{"compound": "MoFe4Au", "space_group": "No. 216", "system": "(001)-plane biaxial strain: -2%", "method": "PBEsol", "remark": "doubtful", "near-Fermi-level density of states (DOS, window half-width ≈ 0.2 eV) [states/eV per atom]": 0.883, "degree of spin polarisation around EF [%]": -19.76, "maximum site-projected spin moment [μB]": 1.672, "E(ε) − E(0) [meV/atom]": 12.09, "average of the two in-plane principal stresses (tension taken as positive) [GPa]": -8.011}
{"compound": "Cs3SnSb3", "space_group": "No. 8", "method": "MACE-MPA-0 (machine-learned potential)", "B0 [GPa]": 14}
{"compound": "Mg2SiTe4", "space_group": "No. 121", "method": "SevenNet-l3i5+D3(BJ) (machine-learned potential)", "wavenumber of the lowest-lying optical phonon at the Brillouin zone centre (negative if imaginary) [1/cm]": 56.58}
{"compound": "Cd5OTe4", "space_group": "No. 119", "method": "PBEsol", "atomic volume [Å^3/atom]": 29.4}
{"compound": "CoPtPd2", "space_group": "I-4m2", "system": "on the lattice of CoPtNi2", "method": "PBEsol", "calculated band gap [eV]": 0.00}
{"compound": "TaMoNiAl", "space_group": "F-43m", "system": "-0.75% uniaxial strain along [001]", "method": "SevenNet-0 (machine-learned potential)", "E(ε) − E(0) [meV/atom]": 0.138, "uniaxial stress (tension positive) [GPa]": -0.401}
{"compound": "MgBi2Te4", "space_group": "No. 166", "method": "r2SCAN+D3(BJ)", "B0 [GPa]": 33}
{"compound": "MgHg6Te7", "space_group": "No. 160", "method": "PET-MAD-S 1.6+D3(BJ) (machine-learned potential)", "formation energy from the elements [eV/atom]": -0.31}
{"compound": "carbon diselenide", "space_group": "No. 167", "system": "at p = 1 GPa", "method": "r2SCAN+D3(BJ)", "atomic volume [Å^3/atom]": 26.4}
{"compound": "Ta7Mo", "space_group": "No. 123", "system": "(001)-plane biaxial strain: +2%, cell clamped out of plane", "method": "r2SCAN", "average nearest-neighbor distance [Å]": 2.872, "shortest center-to-vertex distance in the Ta coordination polyhedron [Å]": 2.861, "first-shell Ta bond distance (max.) [Å]": 3.370}
{"compound": "C9H5N", "space_group": "No. 2", "system": "(001)-plane biaxial strain: +1.5%", "method": "PBEsol+D3(BJ)", "calculated band gap [eV]": 2.85}
{"compound": "K3CeSb2S8", "space_group": "No. 14", "method": "HSEsol", "net spin moment [Bohr magnetons per atom]": 0.07}
{"compound": "VPtTe4", "space_group": "P2/m", "method": "vdW-DF2", "net spin moment [Bohr magnetons per atom]": 0.26}
{"compound": "Ag3CuS2", "space_group": "I41/a", "method": "mTASK", "calculated band gap [eV]": 1.76, "experiment": "Ag3CuS2 (I41/amd): optical gap 1.05 eV (at room temperature, by diffuse reflectance, on a powder)"}
{"compound": "alpha-cristobalite germania", "space_group": "No. 92", "system": "uniaxial strain ∥ [100]: +1%", "method": "HSE06", "calculated band gap [eV]": 5.54, "experiment": "unstrained GeO2 (rutile, P42/mnm): band gap 4.68 eV"}
{"compound": "GaAl3SbPAs2", "space_group": "No. 44", "system": "Imm2-ordered, unlike-pair fraction 100%", "method": "PBEsol", "empirically predicted hardness HV [GPa]": 5.776, "longitudinal acoustic velocity (polycrystalline average) [km/s]": 5.485, "transverse sound velocity vt of the polycrystalline aggregate [km/s]": 3.098, "Debye characteristic temperature from elastic data [K]": 357.6}
{"compound": "tin(II) bromide", "space_group": "No. 62", "system": "uniaxial strain ∥ [001]: -3%", "method": "rSCAN", "calculated band gap [eV]": 2.67, "experiment": "unstrained SnBr2 (Pnma): band gap 3.4 eV (powder, 300 K, diffuse reflectance)"}
{"compound": "RuCo2Ni2Si10", "space_group": "No. 160", "system": "(0001)-plane biaxial strain: -3.6%, cell clamped out of plane", "method": "HSE06", "calculated band gap [eV]": 0.00}
{"compound": "ZrCr2Pd9", "space_group": "No. 123", "method": "PBEsol+DMFT", "largest persistent d-electron local moment in the paramagnet [μB]": 4.135, "max. instantaneous d moment [μB]": 4.256}
{"compound": "CH4N2O", "space_group": "P21212", "system": "at 1 GPa", "method": "vdW-DF3-opt2", "atomic volume [Å^3/atom]": 7.6}
{"compound": "HfCo8", "space_group": "I4/mmm", "method": "r2SCAN", "atomic volume [Å^3/atom]": 11.8}
{"compound": "Hf2ZrTiO8", "space_group": "No. 6", "system": "uniaxial strain ∥ [001]: +3%", "method": "PBEsol", "electron effective mass m* [m₀]": 1.33}
{"compound": "gadolinium vanadate", "space_group": "No. 141", "system": "uniaxial strain ∥ [001]: -1.6%", "method": "PBEsol", "maximum site-projected spin moment [μB]": 6.783, "E(ε) − E(0) [meV/atom]": 3.059, "uniaxial stress (tension positive) [GPa]": -4.375}
{"compound": "C6H18Cr2N12", "space_group": "No. 148", "system": "uniaxial strain ∥ [1-100]: +0.8%", "method": "PBEsol+DMFT", "largest persistent d-electron local moment in the paramagnet [μB]": 3.102, "max. instantaneous d moment [μB]": 3.257}
{"compound": "HfVS4", "space_group": "No. 12", "method": "HSE06+D3(BJ)", "net spin moment [Bohr magnetons per atom]": 0.17}
{"compound": "Mn2NiPdAl4", "space_group": "No. 47", "method": "PBEsol", "cell parameter a [Å]": 2.817, "lattice constant b [Å]": 6.404, "c-axis length [Å]": 11.31, "ρ [g/cc]": 6.235, "average nearest-neighbor distance [Å]": 2.530, "shortest center-to-vertex distance in the Mn coordination polyhedron [Å]": 2.544}
{"compound": "C10H8Cl2F2N2Pt", "space_group": "No. 2", "system": "at p = 1.5 GPa", "method": "optPBE-vdW", "calculated band gap [eV]": 2.19}
{"compound": "AgZnIn2", "space_group": "No. 166", "method": "LDA", "near-Fermi-level density of states (DOS, window half-width ≈ 0.2 eV) [states/eV per atom]": 0.316}
{"compound": "LiIn3P2Te2", "space_group": "No. 115", "method": "PBEsol", "Debye characteristic temperature from elastic data [K]": 196.7}
{"compound": "Fe6PtPdNi2", "space_group": "P4mm", "system": "-4.5% biaxial strain in the (001) plane, other dimensions held", "method": "PBEsol", "net spin moment [Bohr magnetons per atom]": 1.31}
{"compound": "MgCd6S7", "space_group": "No. 160", "method": "r2SCAN", "electron effective mass m* [m₀]": 0.18}
{"compound": "LaTaN2O", "space_group": "No. 69", "system": "(100)-plane biaxial strain: +1.5%, cell clamped out of plane", "method": "PBEsol", "E(ε) − E(0) [meV/atom]": 9.709, "average of the two in-plane principal stresses (tension taken as positive) [GPa]": 8.186}